Simulation summary

DFT-r2SCAN gives the (010) surface of MnCo2Si3 (Cmmm) an E_surf of 1.4 J/m^2. DFT-r2SCAN predicts that the (010) surface of RuIrSn8 (C222) (slab: large) has a r²SCAN adsorption energy of H of 0.11 eV, a CO adsorption energy (r2SCAN) of -0.42 eV and an atomic hydrogen adsorption energy minus CO adsorption energy from the r²SCAN meta-GGA of 0.53 eV. r2SCAN+U gives NiBi2O4 (P4/ncc) a bulk modulus K of 71 GPa. DFT-r2SCAN gives Hf18SrC4N17 (C2/m) a bulk modulus K of 170 GPa. r2SCAN+rVV10 predicts that Bi2PtRh2Sb (P63/mmc) has an elastic shear modulus of 42 GPa and an E-modulus of 114 GPa. DFT-HSE06 gives SnGa4ZnSi3O15 (P21/m) (carriers: electrons) a HSE06 minimum same-k energy spacing from the lowest conduction band to the next near the conduction band minimum (up to 5 eV) of 1.25 eV. DFT-r2SCAN predicts that Zn7Ir22Nb7 (Pmmm) has a mean atomic volume of 15 Å³/atom. r2SCAN+rVV10 predicts that Rh6Pt3Se16 (P-1) has a calculated density of 8.30 g/cm³, a decomposition energy (negative if stable) of 49 meV/atom, a crystal binding energy relative to isolated atoms of 4.31 eV per atom and a DOS at EF of 0.43 per eV per atom. r2SCAN+U gives the (001) surface of WO3 (P21/c) (on: cation) a ΔE_ads(H2O) at a metal/metalloid cation site of -0.89 eV, a ΔE_ads(NH3) at a metal/metalloid cation site of -1.41 eV and a H2O adsorption energy minus NH3 adsorption energy on a metal/metalloid cation of 0.52 eV. DFT-r2SCAN gives Ta7Sn3O20 (C2/c) a mean atomic volume of 13 Å³/atom. DFT-HSE06 gives Sr4O5 (P4/mmm) a calculated minimum direct band gap of 3.96 eV and a calculated electronic band gap Eg with SOC included of 3.92 eV. DFT-HSE06 predicts that MoCdTeO6 (P-421m) has a calculated energy band gap of 4.4 eV. Measurements on it find a band gap of 3.59 eV (tetragonal). DFT-HSE06 gives ZrHf3O8 (C2/c) a calculated minimum direct band gap of 6.01 eV. PBEsol ΔSCF, scaled to measurement gives Al5Lu2GdO12 (I-42d) an est. first 4f-to-5d transition energy of Ce(III) in absorption of 2.76 eV. DFT-PBEsol predicts that FrSm63 (Fm-3m) has a mean atomic volume of 32 Å³/atom. r2SCAN+U gives the (211) surface of MoO3 (I-43m) (remark: may be polar) an E_surf of 1.0 J/m^2. DFT-r2SCAN predicts that Ga2Nb2TaC2 (P63/mmc) has a mean atomic volume of 14 Å³/atom. r2SCAN+rVV10, against HSE06's band edges gives the H_{i} defect in 2H-MoS2 (P63/mmc) an EC − ED of 0.48 eV, a depth of the defect's deepest level from the nearer band edge of 0.48 eV and an E_f(H_i⁺, EF = E_VBM) of 1.26 eV. DFT-PBEsol predicts that Cu3La2Ba10O6N6 (Immm) has an E_f of -1.5 eV per atom. DFT-r2SCAN gives La2Si (I4/mcm) a magnetic moment per atom of 0.0 Bohr magnetons per atom. DFT-r2SCAN predicts that Ni16Dy6Si7 (Pmm2) has an elastic shear modulus of 51 GPa and an E-modulus of 136 GPa. DFT-r2SCAN gives YLiGe (P-62m) a magnetic moment per atom of 0.0 Bohr magnetons per atom. DFT-HSE06 predicts that Hf3Sc5O9N3 (R-3) has a mean atomic volume of 12 Å³/atom. DFT-PBEsol gives a (102)-oriented surface of TaTiN3 (Cmcm) a valence band maximum below the vacuum level of 5.0 eV. DFT-HSE06 gives BaK4TeBr4 (I4/m) an E_f of -1.9 eV per atom. DFT-r2SCAN predicts that Zn4Ba4Ge19 (I-43m) has an elastic shear modulus of 46 GPa and an E-modulus of 110 GPa. Experiment gives Zn4Ba4Ge19 (Pm-3n) a Young's modulus of 100 GPa (298 K, resonant ultrasound spectroscopy). DFT-r2SCAN predicts that interstitial H in Zr6N5 (C2/m) has a binding energy (BE) of one additional H atom of 0.43 eV, a ΔV on adding one H atom of -0.5 Å³ and a change in total magnetic moment of the cell on adding one H atom of 0.00 μB. DFT-r2SCAN predicts that a (100)-oriented surface of IrAl5Ga2O12 (P-1) has an E_surf of 0.9 J/m^2. r2SCAN+rVV10 gives SnZrCs2Te4 (Pbcm) a calculated density of 5.44 g/cm³, a decomposition energy (negative if stable) of 3 meV/atom and a crystal binding energy relative to isolated atoms of 3.65 eV per atom. DFT-r2SCAN predicts that Sr3B2N4 (Pm-3m) has a calculated density of 3.81 g/cm³, a decomposition energy (negative if stable) of 6 meV/atom and a crystal binding energy relative to isolated atoms of 5.38 eV per atom. In the lab, Sr3B2N4 (α, cubic, Im-3m) shows a density of 3.8 g/cm³ (calculated from X-ray cell). DFT-HSE06 predicts that AuSc2GaO5 (P-6m2) has a calculated energy band gap of 2.9 eV. DFT-r2SCAN gives a (111)-oriented surface of fcc Fe an E_surf of 2.4 J/m^2. In the lab, Fe (fcc, Fm-3m) shows a mean surface energy of 2.2 J/m².